First-principles data

formula; symmetry; observed; method; volume [Å³ per atom]
Na3I2Cl; Immm; -; r2SCAN+rVV10; 29.1
BaFrPSe4; P2_1/m; -; r2SCAN+rVV10; 33.2
RhPuH3; Pm-3m; -; DFT-r2SCAN; 10.2
Ta2YbBa3O9; P-3m1; -; DFT-r2SCAN; 14.7
Al3CoEr2; P6_3/mmc; -; DFT-r2SCAN; 18.3
AgPt4Fe3; P4/mmm; -; DFT-r2SCAN; 14.5
TaNb6Rh2; C2/m; -; DFT-r2SCAN; 17.0
GaRh2Nb2Sb; I-42d; -; DFT-r2SCAN; 18.6
Au2CuPd; Fm-3m; -; DFT-r2SCAN; 15.5
Al7Ag16Y6; Fm-3m; -; DFT-r2SCAN; 19.3
C8H10N4O2; P-1; volume = 9.68 Å³/atom (diffraction); r2SCAN+rVV10; 8.8
Ni12VSb3; P4/mmm; -; DFT-r2SCAN; 12.2
SnZr3P; Cmcm; -; DFT-r2SCAN; 21.5
Ti4W; P21/m; -; DFT-r2SCAN; 16.9
Rb2PbGeI6; Fm-3m; -; r2SCAN+rVV10; 44.3
Cu3Cr2O8; P-1; -; r2SCAN+U; 11.7